Ni3BGe (I4/mcm) was studied in DFT-PBE, where its maximum spin magnetic moment on a single atom equals 0.000 Bohr magnetons.
Ru6 Si6 Zr1 (P6/mmm, hexagonal) (with the lattice vectors of ZrCo₆Si₆) was studied in TPSS, where its density of electronic states g(E) within roughly 0.4 eV on either side of the Fermi level equals 0.711 states/eV per atom.
Within PBE+U, Fe4 Gd1 O7 Sr1 (P2₁, monoclinic) is found to have a net spin moment of 0.61 Bohr magnetons per atom.
Within DFT-PBE, Al1 Cu2 Ga1 O4 (C2/m, monoclinic) is found to have a min. Ga–1NN distance of 1.999 Å and a longest Ga bond length in the first coordination shell of 2.017 Å.
Within SevenNet-l3i5 (machine-learned potential), O6 Pb3 Ti1 (P4/mmm, tetragonal) (remark: without LO-TO splitting) is found to have a highest Γ-point phonon frequency of 681 cm^-1.
ordered Na₀.₆Li₀.₄F (R3̄m, rhombohedral) was studied in DFT-PBE, where its electron band mass equals 0.67 m₀.
Li1 Rh3 (Imm2, orthorhombic) (under biaxial strain of +0.8% in the (100) plane) was studied in PET-MAD-S 1.6 (machine-learned potential), where its energy difference ΔE with respect to the unstrained lattice equals 1.758 meV/atom and its average of the two in-plane principal stresses (tension taken as positive) equals 2.609 GPa.
Measurements on unstrained O4 Sn1 W1 (Pnna) find a volume of 13.65 Å³/atom (diffraction). Within DFT-PBEsol, O4 Sn1 W1 (Pnna, orthorhombic) (under biaxial strain of -2.4% in the (010) plane) is found to have an average volume per atom of 13.1 Å³/atom.
Within DFT-PBE, Ag3 Pd1 (Cmmm, orthorhombic) (remark: without LO-TO splitting) is found to have a highest Γ-point phonon frequency of 178 cm^-1.
Within DFT (LDA), Al1 C1 Nb1 Si1 (P3̄m1, trigonal) is found to have a formation enthalpy of -0.05 eV per atom.
Within DFT-r2SCAN, Ge3 Si2 Sn1 (I4̄m2, tetragonal) is found to have an elastic constant C13 of 46.61 GPa, an elastic constant C33 of 126.3 GPa and an elastic constant C44 of 61.76 GPa.
Measurements on Cs2LiYCl6 (Fm-3m) find a band gap of 7.5 eV (estimate from optical spectroscopy). Within GLLB-SC, elpasolite Cs2LiYCl6 (Fm-3m) is found to have a computed band gap of 8.46 eV.
Within DFT-PBEsol, Zn2ZrSiO6 (R3) is found to have an electron band mass of 0.39 m₀.
HfZrN (Cmmm) (+1% uniaxial strain along [010]) was studied in PET-OMat-S (machine-learned potential) (remark: without LO-TO splitting), where its highest Γ-point phonon frequency equals 511 cm^-1.
In the lab, B4 Rh5 (P63/mmc) shows a volume of 10.72 Å³/atom (diffraction). B4 Rh5 (P6₃/mmc, hexagonal) was studied in MACE-MPA-0 (machine-learned potential), where its average volume per atom equals 10.9 Å³/atom.
In the lab, FePt (P4/mmm) shows a volume of 13.80 Å³/atom (diffraction). fct FePt was studied in SevenNet-0 (machine-learned potential), where its average volume per atom equals 14.1 Å³/atom.
When InGaO3 (β-Ga2O3 type, C2/m) is measured, the band gap is 3.3 eV (approximate). InGaO3 (R3) was studied in HSE06@PBE, where its computed lowest direct band-gap energy E_dir equals 3.411 eV.
As measured, Au1 Br1 (I41/amd) has a volume of 27.85 Å³/atom (diffraction). Within PBE+D3(BJ), Au1 Br1 (P6₃mc, hexagonal) (remark: doubtful) is found to have an average volume per atom of 27.6 Å³/atom.
O6 Sn1 Sr2 Ti1 (P4/mmm, tetragonal) was studied in DFT (LDA) (remark: doubtful), where its direction-averaged hole mass m_h (harmonic mean) equals 1.053 m₀.
As measured, Mn1 Te1 (P63/mmc) has a = 4.137, c = 6.717 Å (diffraction) and a density of 6 g/cm³ (hexagonal, 298 K). Within DFT-PBEsol, Mn1 Te1 (P6₃/mmc, hexagonal) is found to have a lattice parameter a of 3.988 Å, a D_calc of 7.053 g/cm3, an average nearest-neighbour interatomic distance of 2.781 Å, a min. Te–1NN distance of 2.781 Å and a longest Te bond length in the first coordination shell of 2.781 Å.
Within DFT-r2SCAN, Li2Y (Fd-3m) is found to have an average volume per atom of 24.4 Å³/atom.
Al2 N3 Sc1 (P6₃mc, hexagonal) (+1.12% shear, axes [11̄00] and [112̄0]) was studied in DFT-PBE, where its energy difference ΔE with respect to the unstrained lattice equals 0.427 meV/atom and its shear component of the stress tensor equals 1.024 GPa.
CaC2-type LuC₂ was studied in optB88-vdW, where its average volume per atom equals 12.7 Å³/atom.
As3 Ga2 In1 (Imm2, orthorhombic) was studied in mBJ, where its computed band gap equals 1.04 eV.
Within DFT-PBE, VNi3Si8 (Cmmm) is found to have an average volume per atom of 13.9 Å³/atom.
Within DFT-r2SCAN, Bi1 Ge2 S5 V1 (P3m1, trigonal) is found to have a maximum spin magnetic moment on a single atom of 1.964 Bohr magnetons.
Al1 As5 Ga7 P3 (Cm, monoclinic) (under biaxial strain of -0.8% in the (001) plane) was studied in DFT-PBEsol, where its longest As bond length in the first coordination shell equals 2.467 Å and its (001) out-of-plane strain equals 0.588 %.
Within DFT-PBEsol, Cd1 Na1 Sb1 (Pnma, orthorhombic) (under biaxial strain of +0.8% in the (001) plane) (remark: doubtful: the gap is so narrow that the bands may be crossed or inverted) is found to have a computed band gap of 0.02 eV.
Within PBE+D3(BJ), ordered AlAs₀.₅P₀.₅ (P4̄m2, tetragonal) (uniaxial strain ∥ [001]: -3%) is found to have an average volume per atom of 21.2 Å³/atom.
thortveitite-type In₂Si₂O₇ (under biaxial strain of -3% in the (100) plane) was studied in DFT (LDA), where its longest In bond length in the first coordination shell equals 2.206 Å and its (100) out-of-plane strain equals 2.774 %.
Within DFT-PBEsol, Nb1 Ni2 Sc1 (Pm, monoclinic) (uniaxial strain ∥ [100]: +1.2%) is found to have an average volume per atom of 14.8 Å³/atom.
Within PW91, a 2D sheet of ordered MoSe₀.₅S₁.₅ (-1.6% uniaxial strain along the shortest lattice vector) is found to have an electron affinity χ of 3.96 eV.